HSEsol predicts that a (001)-cut slab of LiO2Ti (about 8 Å thick, with In for the outermost Ti) has a calculated E_g of 0.00 eV. PBEsol gives the rock-salt barium oxide (110) surface [Fm-3m] (6.0 Å film) a calculated E_g of 0.90 eV. Measurements on bulk BaO (Fm-3m) find a band gap of 3.9 eV. HSE06 gives a (100) slab of matlockite (ClFPb) [P4/nmm] (10.2 Å film) a calculated E_g of 4.60 eV. Measurements on bulk ClFPb (P4/nmm) find an optical gap of 4.59 eV (single crystal, transmission edge). HSE06@PBE gives a nanosheet of 1T-SSeSn (1 layer) a calculated E_g of 1.60 eV. In the lab, SSeSn (alloy, P-3m1) shows a band gap of 1.59 eV (nanostructure, diffuse reflectance). WC gives the ordered Ta0.25Nb0.75 (110) surface [Fm-3m] (6.9 Å film) a calculated E_g of 0.00 eV. r²SCAN gives C3Si [P-4m2] a calculated E_g of 1.56 eV. PBE gives the rhodium ditelluride (100) surface [Pnnm] (13.5 Å film) a calculated E_g of 0.00 eV. In the lab, bulk RhTe2 (phase not stated) shows a band gap of 0 eV (a metal, no gap). GW (G₀W₀@PBE) predicts that GeO7ScSiY [P1] has a calculated E_g of 6.57 eV. HSE06@PBE gives a sheet of HfSn2Se6 [C2/m] (2 layers) a calculated E_g of 0.89 eV. HSE06@PBE gives the anti-CdCl2-type cesium oxide (11-20) surface [R-3m] (6.2 Å film) a calculated E_g of 2.04 eV. In the lab, bulk Cs2O (R-3m) shows a band gap of 2.0 eV (approximate). PBEsol predicts that the ordered Sc0.6In0.4N (010) surface [Immm] (4.6 Å film) has a calculated E_g of 1.43 eV. PBEsol gives the GeMgO6Sc2 (010) surface [P21/c] (8.0 Å film) a calculated E_g of 3.02 eV. vdW-DF gives the ordered Mg0.25Zn0.75O (11-20) surface [P3m1] (8.1 Å film) a calculated E_g of 2.05 eV. When Mg0.25Zn0.75O (alloy, P63mc) is measured, the band gap is 3.83 eV (film, optical absorption). HSE06@PBE predicts that a nanosheet of O4PbSn3 [Pmm2] (1 layer) has a calculated E_g of 3.39 eV. HSE06@PBE predicts that the (110) surface of zinc-blende CdSe [F-43m] (6.6 Å film) has a calculated E_g of 2.20 eV. In the lab, bulk CdSe (sphalerite, F-43m) shows a band gap of 1.7 eV (300 K, direct). LDA gives AsCs8I4Mg4Sb3 [P1] a calculated E_g of 1.04 eV. r²SCAN gives La2O8SbTa [Cm] a calculated E_g of 3.82 eV. HSEsol gives rock-salt scandium phosphide a calculated E_g of 0.00 eV. Experiment gives ScP (Fm-3m) a band gap of 1.1 eV (p to d gap). PBE+D3(BJ) gives a sheet of InGaSe2 [P3m1] (1 layer) a calculated E_g of 1.60 eV. PBE gives AuVZn2 [P4/mmm] a calculated E_g of 0.00 eV. r2SCAN+rVV10 predicts that silicon carbide [Pmma] has a calculated E_g of 0.00 eV. In the lab, SiC (4H, P63mc) shows a band gap of 3.26 eV (below 5 K). LDA predicts that InGaN2 [C2/m] has a calculated E_g of 0.24 eV. Experimentally, In0.5Ga0.5N (alloy, wurtzite, P63mc) has a band gap of 1.75 eV (film, 295 K, optical absorption). AM05 predicts that the CdPbSnTe3 (11-20) surface [P3m1] (4.4 Å film) has a calculated E_g of 0.94 eV. PBEsol predicts that the CO2Ti2 (100) surface [I-4m2] (9.8 Å film) has a calculated E_g of 0.18 eV. GW (G₀W₀@PBE) gives pyrite-type tin dioxide [Pa-3] a calculated E_g of 1.67 eV. As measured, SnO2 (P42/mnm) has a band gap of 3.54 eV. HSE06@PBE predicts that the scheelite-type barium tungstate (001) surface (6.5 Å film) has a calculated E_g of 6.40 eV. LDA gives NbO5V [Cm] a calculated E_g of 1.62 eV. LDA gives the (001) surface of CuZr2 [I4/mmm] (5.5 Å film) a calculated E_g of 0.00 eV. Measurements on bulk CuZr2 (I4/mmm) find a band gap of 0 eV (a metal, no gap). PBEsol predicts that a (100) film of CaPd2As2 (about 9 Å thick (on the ordered crystal's own axes), with Sb for the outermost As) has a calculated E_g of 0.00 eV. PBE gives the La3LuO6 (11-20) surface [P3m1] (5.8 Å film) a calculated E_g of 2.46 eV. HSE06@PBE gives a (0001) slab of corundum (alumina) (8.7 Å film) a calculated E_g of 6.57 eV. When bulk Al2O3 (α, R-3c) is measured, the band gap is 8.8 eV (direct). LDA gives ordered PbS0.5Se0.5 [R-3m] a calculated E_g of 0.34 eV. Experimentally, PbS0.5Se0.5 (alloy, Fm-3m) has a band gap of 0.33 eV (300 K).